Computed values

compound & space group & method & result & experiment \\
\hline
orthorhombic iron(II) selenate & Pnma, no. 62 & r2SCAN+U shifted to the HSE06 gap & static refractive index n(0) 1.85; ε$_{inf}$ 3.41; refractive index n (λ = 589 nm) 1.88; long-wavelength refractive-index anisotropy 0.022; birefringence at 589 nm 0.022; photon energy at which the direct absorption coefficient reaches 1 μm⁻¹ 3.66 eV & - \\
orthorhombic Bi(SH)S & Pnma, no. 62 & r2SCAN shifted to the HSE06 gap + spin-orbit coupling & static refractive index n(0) 3.03; ε$_{inf}$ 9.20; refractive index n (λ = 589 nm) 3.73; long-wavelength refractive-index anisotropy 0.419; birefringence at 589 nm 0.803; photon energy at which the direct absorption coefficient reaches 1 μm⁻¹ 2.07 eV & - \\
RaGdCuSe3 & Cmcm & r2SCAN+rVV10 shifted to the HSE06 gap & static refractive index n(0) 2.55; ε$_{inf}$ 6.49; refractive index n (λ = 589 nm) 2.75; long-wavelength refractive-index anisotropy 0.097; birefringence at 589 nm 0.121; photon energy at which the direct absorption coefficient reaches 1 μm⁻¹ 2.56 eV & - \\
rhombohedral Ni$_{3}$TiSb$_{2}$(PO$_{4}$)$_{6}$ & R3, no. 146 & r2SCAN+U shifted to the HSE06 gap & static refractive index n(0) 1.85; ε$_{inf}$ 3.41; refractive index n (λ = 589 nm) 1.91; long-wavelength refractive-index anisotropy 0.087; birefringence at 589 nm 0.093; photon energy at which the direct absorption coefficient reaches 1 μm⁻¹ 2.68 eV & - \\
trigonal TlPdGaF$_{6}$ & P312, no. 149 & r2SCAN shifted to the HSE06 gap & static refractive index n(0) 1.59; ε$_{inf}$ 2.53; refractive index n (λ = 589 nm) 1.62; long-wavelength refractive-index anisotropy 0.025; birefringence at 589 nm 0.027; ν$_{d}$ 35 & - \\
xenotime-type lutetium arsenate & - & r2SCAN shifted to the HSE06 gap & static refractive index n(0) 1.82; ε$_{inf}$ 3.32; refractive index n (λ = 589 nm) 1.84; long-wavelength refractive-index anisotropy 0.094; birefringence at 589 nm 0.097; ν$_{d}$ 58 & - \\
rhombohedral PbCd$_{2}$UO$_{6}$ & R$\bar{3}$, no. 148 & r2SCAN shifted to the HSE06 gap & static refractive index n(0) 2.19; ε$_{inf}$ 4.79; refractive index n (λ = 589 nm) 2.27; long-wavelength refractive-index anisotropy 0.007; birefringence at 589 nm 0.013; ν$_{d}$ 18 & - \\
trigonal TlAgZnF$_{6}$ & P$\bar{3}$1c, no. 163 & r2SCAN shifted to the HSE06 gap & static refractive index n(0) 1.65; ε$_{inf}$ 2.72; refractive index n (λ = 589 nm) 1.71; long-wavelength refractive-index anisotropy 0.038; birefringence at 589 nm 0.038; photon energy at which the direct absorption coefficient reaches 1 μm⁻¹ 2.61 eV & - \\
monoclinic KAgBeF$_{5}$ & C2/c, no. 15 & r2SCAN shifted to the HSE06 gap & static refractive index n(0) 1.62; ε$_{inf}$ 2.61; refractive index n (λ = 589 nm) 1.72; long-wavelength refractive-index anisotropy 0.367; birefringence at 589 nm 0.582; photon energy at which the direct absorption coefficient reaches 1 μm⁻¹ 3.04 eV & - \\
tetragonal Rb$_{2}$PtBr$_{2}$F$_{4}$ & I4/mmm, no. 139 & r2SCAN shifted to the HSE06 gap & static refractive index n(0) 1.83; ε$_{inf}$ 3.35; refractive index n (λ = 589 nm) 1.91; long-wavelength refractive-index anisotropy 0.442; birefringence at 589 nm 0.576; photon energy at which the direct absorption coefficient reaches 1 μm⁻¹ 3.83 eV & - \\
HAs2PO6 & P21/c & r2SCAN+rVV10 shifted to the HSE06 gap & static refractive index n(0) 1.78; ε$_{inf}$ 3.16; refractive index n (λ = 589 nm) 1.81; long-wavelength refractive-index anisotropy 0.036; birefringence at 589 nm 0.040; ν$_{d}$ 38 & - \\
orthorhombic germania & Ama2, no. 40 & r2SCAN shifted to the HSE06 gap & static refractive index n(0) 1.59; ε$_{inf}$ 2.52; refractive index n (λ = 589 nm) 1.60; long-wavelength refractive-index anisotropy 0.015; birefringence at 589 nm 0.016; ν$_{d}$ 50 & GeO2 (P42/mnm): electronic permittivity = 4.4 (along c); GeO2 (hexagonal, P3121): size of the birefringence = 0.04; GeO2 (quartz, P3121): refractive index = 1.735 \\
tetragonal Ba$_{3}$Cu$_{2}$Fe$_{2}$O$_{5}$Se$_{2}$ & I4/mmm, no. 139 & r2SCAN shifted to the HSE06 gap & static refractive index n(0) 2.47; ε$_{inf}$ 6.10; refractive index n (λ = 589 nm) 2.65; long-wavelength refractive-index anisotropy 0.031; birefringence at 589 nm 0.083; photon energy at which the direct absorption coefficient reaches 1 μm⁻¹ 1.69 eV & - \\
orthorhombic TlUSbO$_{6}$ & Imma, no. 74 & r2SCAN shifted to the HSE06 gap & static refractive index n(0) 2.01; ε$_{inf}$ 4.05; refractive index n (λ = 589 nm) 2.07; long-wavelength refractive-index anisotropy 0.026; birefringence at 589 nm 0.038; ν$_{d}$ 22 & - \\
Ca6Co5O15 & C2 & r2SCAN+U shifted to the HSE06 gap & static refractive index n(0) 2.28; ε$_{inf}$ 5.18; refractive index n (λ = 589 nm) 2.44; long-wavelength refractive-index anisotropy 0.259; birefringence at 589 nm 0.330; photon energy at which the direct absorption coefficient reaches 1 μm⁻¹ 2.62 eV & - \\
orthorhombic RbVSe$_{2}$ & Fddd, no. 70 & r2SCAN+rVV10 shifted to the HSE06 gap & static refractive index n(0) 2.36; ε$_{inf}$ 5.58; refractive index n (λ = 589 nm) 2.23; long-wavelength refractive-index anisotropy 0.684; birefringence at 589 nm 0.090; photon energy at which the direct absorption coefficient reaches 1 μm⁻¹ 1.87 eV & - \\
orthorhombic HgCoPu$_{2}$O$_{8}$ & Cmmm, no. 65 & r2SCAN+U shifted to the HSE06 gap & static refractive index n(0) 2.58; ε$_{inf}$ 6.64; long-wavelength refractive-index anisotropy 0.572; birefringence at 589 nm 0.055; photon energy at which the direct absorption coefficient reaches 1 μm⁻¹ 1.99 eV; calculated absorption threshold measured from the band-gap energy 0.08 eV & - \\
Li2TlLaBr6 & R3 & r2SCAN shifted to the HSE06 gap + spin-orbit coupling & static refractive index n(0) 1.90; ε$_{inf}$ 3.62; refractive index n (λ = 589 nm) 1.95; long-wavelength refractive-index anisotropy 0.036; birefringence at 589 nm 0.040; ν$_{d}$ 28 & - \\
CsNp(PO4)2 & P-3 & r2SCAN shifted to the HSE06 gap & static refractive index n(0) 1.74; ε$_{inf}$ 3.02; refractive index n (λ = 589 nm) 1.79; long-wavelength refractive-index anisotropy 0.019; birefringence at 589 nm 0.017; ν$_{d}$ 18 & - \\
orthorhombic CsSc(SeO$_{3}$)$_{2}$ & Pnma, no. 62 & r2SCAN shifted to the HSE06 gap & static refractive index n(0) 1.79; ε$_{inf}$ 3.20; refractive index n (λ = 589 nm) 1.82; long-wavelength refractive-index anisotropy 0.127; birefringence at 589 nm 0.137; ν$_{d}$ 39 & - \\
triclinic C$_{12}$H$_{26}$Cl$_{2}$N$_{2}$O$_{4}$Pd & P$\bar{1}$, no. 2 & r2SCAN+rVV10 shifted to the HSE06 gap & static refractive index n(0) 1.68; ε$_{inf}$ 2.83; refractive index n (λ = 589 nm) 1.70; long-wavelength refractive-index anisotropy 0.093; birefringence at 589 nm 0.104; ν$_{d}$ 46 & - \\
Tl2PrPmS4 & P2/m & r2SCAN+rVV10 shifted to the HSE06 gap & static refractive index n(0) 2.58; ε$_{inf}$ 6.65; refractive index n (λ = 589 nm) 2.77; long-wavelength refractive-index anisotropy 0.027; birefringence at 589 nm 0.036; photon energy at which the direct absorption coefficient reaches 1 μm⁻¹ 2.98 eV & - \\
monoclinic TlMnH$_{2}$Cl$_{8}$ & C2/m, no. 12 & r2SCAN+U+rVV10 shifted to the HSE06 gap & static refractive index n(0) 1.92; ε$_{inf}$ 3.70; refractive index n (λ = 589 nm) 2.03; long-wavelength refractive-index anisotropy 0.148; birefringence at 589 nm 0.192; photon energy at which the direct absorption coefficient reaches 1 μm⁻¹ 2.60 eV & - \\
Ca3V5O12 & C2/c & r2SCAN+U shifted to the HSE06 gap & static refractive index n(0) 2.23; ε$_{inf}$ 4.96; refractive index n (λ = 589 nm) 2.66; long-wavelength refractive-index anisotropy 0.063; birefringence at 589 nm 0.252; photon energy at which the direct absorption coefficient reaches 1 μm⁻¹ 2.14 eV & - \\